First-principles data

At the PET-OMat-S (machine-learned potential) level, Ag3CuTi4Zr4 (Cm) shows a V/N of 19 Å3/atom. According to PET-OMat-S (machine-learned potential), Cd6Pb2Se4TeS3 (Fmm2) has a V/N of 32 Å3/atom. At the DFT (PBEsol) level, Ni3PtPd3Al (C2/c) shows a V/N of 13 Å3/atom. At the SevenNet-0 (machine-learned potential) level, NiV (Cmmm) shows a V/N of 12 Å3/atom. According to mBEEF, MgBa3O (Pm-3m) has a V/N of 36 Å3/atom. According to r2SCAN+rVV10, Co3MoSi5 (P3m1) has a V/N of 13 Å3/atom. At the DFT (r2SCAN) level, Fe5Si3 (Im-3m) shows a V/N of 11 Å3/atom. When Fe5Si3 (P63/mcm) is measured, the volume is 11.58 Å³/atom (diffraction). At the DFT (PBEsol) level, Sr5N2S2 (C2/m) shows a V/N of 24 Å3/atom. According to MS-B86bl, Ag7AuCu (P312) has a V/N of 17 Å3/atom. At the DFT (PBEsol) level, CuCa4Se5 (Immm) shows a V/N of 24 Å3/atom. According to HISS, Bi5Sn2Ba4 (P2/m) has a V/N of 38 Å3/atom. According to PET-OMat-S (machine-learned potential), Ag4AuPd (C2/m) has a V/N of 17 Å3/atom. According to DFT (r2SCAN), Ga2InAl3Te6 (Cm) has a V/N of 26 Å3/atom. At the DFT (LDA) level, Sn5GeN8 (R-3m) shows a V/N of 13 Å3/atom. According to MACE-MPA-0 (machine-learned potential), Er2Mg (I4/mmm) has a V/N of 28 Å3/atom. According to mBEEF, In2Hf6N (P-3m1) has a V/N of 19 Å3/atom. According to PET-OMat-S (machine-learned potential), Ga5YLa4 (P4/mmm) has a V/N of 26 Å3/atom. According to hybrid DFT (HSE06), SnCd3Se4 (I-42m) has a V/N of 31 Å3/atom. At the PET-MAD-S 1.6 (machine-learned potential) level, Ti4C2SnPb (P2/m) shows a V/N of 15 Å3/atom. According to PET-OMat-S (machine-learned potential), CuAgSb2 (Pm) has a V/N of 21 Å3/atom. At the DFT (r2SCAN) level, CdHg5S2Se4 (P1) shows a V/N of 28 Å3/atom. At the hybrid DFT (HSE06) level, Nb2Ti3ZrSc2C8 (C2/m) shows a V/N of 11 Å3/atom. According to PET-OMat-S (machine-learned potential), RhMnBaAsP (C2221) has a V/N of 21 Å3/atom. According to SevenNet-0 (machine-learned potential), Ba4ZnHgAsP3 (P1) has a V/N of 33 Å3/atom.